| Formula | Functional | Atomic volume [Å³ per atom] | experiment |
|---|---|---|---|
| alpha-calcium fluoride | PET-MAD-S 1.6 (machine-learned potential) | 13.5 | volume = 13.50 Å³/atom (100 K, diffraction) |